First-principles data

With DFT-PBE, we obtain for CuAu-ordered Ga2SbAs (P-4m2) a cell volume per atom of 27 Å³ per atom. Calculations on Br₂MnN₂V (P6̄m2, no. 187) (-0.75% biaxial strain in the (0001) plane) with rev-vdW-DF2 yield a cell volume per atom of 17 Å³ per atom. With SevenNet-0 (machine-learned potential), we obtain for SrFeNO2 (P4/mmm) (-1% biaxial strain in the (001) plane) a cell volume per atom of 12 Å³ per atom. Calculations on Ga4PAs3 (Pmm2) with AM05 yield a cell volume per atom of 22 Å³ per atom. With GFN1-xTB (tight binding), we obtain for ordered GaP₀.₄As₀.₆ (I4̄m2, no. 119) (-2.4% biaxial strain in the (001) plane) an E_strain of 8.367 meV atom⁻¹ and a mean in-plane stress (negative in compression) of -2.479 GPa. With DFT-r2SCAN, we obtain for AlMn₃ (I4/mmm, no. 139) (+1% biaxial strain in the (001) plane) (remark: doubtful) a cell volume per atom of 14 Å³ per atom. With WC, we obtain for CaNb₂O₆Pb (P4/mmm, no. 123) an electronic density of states near the Fermi level (within about 0.2 eV) of 0.333 states/eV per atom. Calculations on AgAuTl₆ (R3̄m, no. 166) with DFT-PBE yield a cell volume per atom of 28 Å³ per atom. Calculations on HgMgSeTe (P3m1, no. 156) with DFT-PBEsol yield a cell volume per atom of 31 Å³ per atom. With DFT-r2SCAN, we obtain for C₂HfN₃Ti₄ (R3m, no. 160) (-0.5% biaxial strain in the (0001) plane) a strain perpendicular to the (0001) plane of 0.259 %. Calculations on a freestanding sheet of tin(II) telluride with DFT-HSE06 yield an ionisation energy of 5.0 eV. With DFT (LDA), we obtain for HgPbSTe (R3m) (remark: doubtful: the gap is so narrow that the bands may be crossed or inverted) a calculated minimum direct energy gap of 0.355 eV. With DFT-PBE, we obtain for AlAsInSb (Pmm2, no. 25) (-0.75% biaxial strain in the (100) plane) (remark: without LO-TO splitting) a maximum zone-center phonon frequency (no LO-TO splitting) of 317 cm^-1. Calculations on ordered GeSe₀.₅Te₀.₅ (P3m1, no. 156) with PET-OMat-S (machine-learned potential) yield a stiffness matrix element C44 of 25.09 GPa, a polycrystalline Poisson's ratio ν (Hill average) of 0.246, a speed of sound (longitudinal, polycrystalline) of 3.270 km s⁻¹, a transverse wave speed c_T in a polycrystalline solid of 1.898 km s⁻¹ and a Debye characteristic temperature from elastic data of 211.4 K. With DFT (LDA), we obtain for Mo4SSe7 (Pm) (+2% uniaxial strain along [100]) a calculated band-gap energy of 0.7 eV. Calculations on CCr₄N₃Nb₄ (Amm2, no. 38) with rSCAN yield a cell volume per atom of 11 Å³ per atom. In experiments on HfO2 (monoclinic, P21/c) at ambient pressure, the highest zone-centre phonon is 774 cm⁻¹ (highest Raman-active mode, Raman spectroscopy). Calculations on t-hafnia (at 4 GPa) with DFT (LDA) (remark: without LO-TO splitting) yield a maximum zone-center phonon frequency (no LO-TO splitting) of 688 cm^-1. In the lab, unstrained SrTiO3 (cubic perovskite, Pm-3m) shows a smallest direct gap of 3.75 eV (Γ-Γ). With TPSS, we obtain for cubic SrTiO3 (Pm-3m) (-1% uniaxial strain along [001]) a calculated minimum direct energy gap of 2.455 eV. With DFT-PBE, we obtain for InGa2Al2Sb5 (Cm) (+1.6% biaxial strain in the (010) plane) an E_strain of 4.555 meV atom⁻¹ and a mean in-plane stress (negative in compression) of 1.440 GPa. Calculations on SnTi2O6 (C222) with DFT (LDA) (remark: doubtful) yield a m_h* (harmonic average over directions) of 2.709 m_0. In the lab, CaSnO3 (Pm-3m) shows a volume of 12.28 Å³/atom (diffraction). With DFT-PBE, we obtain for cubic perovskite CaSnO3 (Pm-3m) a cell volume per atom of 13 Å³ per atom. Calculations on MnP₂V (Pmn2₁, no. 31) (-1% uniaxial strain along [100]) with DFT-PBEsol yield an electronic density of states near the Fermi level (within about 0.2 eV) of 0.759 states/eV per atom, an E_strain of 0.806 meV atom⁻¹ and a tension-positive uniaxial stress of -1.969 GPa. With DFT-PBEsol, we obtain for vacancy-ordered double perovskite cesium tin(IV) chloride (Fm3̄m, no. 225) (remark: doubtful) a m_h* (harmonic average over directions) of 1.661 m_0. Calculations on O₅SnW (Amm2, no. 38) with PW91 (remark: doubtful: it includes the strain energy of another functional's geometry) yield a formation energy of -1.8 eV per atom.